First-principles data

When GdTeCl (Pmmn) is calculated with DFT-r2SCAN, the mean atomic volume is 35.3 Å^3/atom. We ran DFT-HSE06 on La2O(CN2)2 (C2/c) and found that its mean atomic volume is 13.9 Å^3/atom. Experimentally, it has a volume of 13.86 Å³/atom (diffraction).